Computed values

| Formula | Space group | Case | Theory | Remark | Calculated E<sub>gap</sub> [eV] | lab value |
|---|---|---|---|---|---|---|
| Al<sub>8</sub>As<sub>5</sub>Sb<sub>3</sub> | R3m | - | PBEsol | - | 0.5 | - |
| LiO<sub>2</sub>Cl | Cmcm | - | HSE06 | - | 4.6 | - |
| dihafnium sulfide (Hf<sub>2</sub>S) | P6<sub>3</sub>/mmc | uniaxial strain ε = +2.4% along [11-20] | PBEsol | - | 0.0 | - |
| ilmenite-type zinc metagermanate | - | - | HSEsol | - | 4.3 | - |
| Li<sub>2</sub>GeSe<sub>2</sub>Te | Imm2 | +3% isotropic strain within the (001) plane | HISS+SOC | - | 1.8 | - |
| stishovite (SiO2) | P42/mnm | -1% uniaxial strain along [100] | HSE06 | - | 7.7 | unstrained SiO2 (P42/mnm): optical gap 8.75 eV (single crystal, 290 K, optical absorption threshold) |
| CV2 | P-3m1 | -1.2% uniaxial strain along [11-20] | HSE06 | - | 0.0 | unstrained VC0.5 (alloy, orthorhombic, Pbcn): band gap 0 eV (a metal, no gap) |
| NbTaW2Si2 | Fmm2 | - | HSE12s | - | 0.0 | - |
| W<sub>4</sub>Ta | R-3m | -1% isotropic strain within the (11-20) plane | HSE06 | - | 0.0 | - |
| ZnPbTe<sub>2</sub> | P-4m2 | - | PBEsol | doubtful: the gap is so narrow that the bands may be crossed or inverted | 0.1 | - |
| InZnCuBa | R3m | - | HSE06 | - | 0.0 | - |
| rock-salt hafnium(III) nitride | Fm-3m | +2% isotropic strain within the (111) plane | HSE06 | - | 0.0 | unstrained HfN (Fm-3m): band gap 0 eV (a metal, no gap) |